Calculated properties

We ran r2SCAN+rVV10 on K3SmTb2S6 (C2/m) and found that its cell volume per atom is 26 Å^3/atom. When CrAgS₂ (No. 194) is calculated with r²SCAN, the cell volume per atom is 20 Å^3/atom. When CrAgS2 (R3m) is measured, the volume is 17.93 Å³/atom (4 K, diffraction). We ran r2SCAN+rVV10 on CoTmCsS₃ (No. 63) and found that its cell volume per atom is 26 Å^3/atom. When HoTbCF₂ (No. 156) is calculated with r²SCAN, the cell volume per atom is 15 Å^3/atom.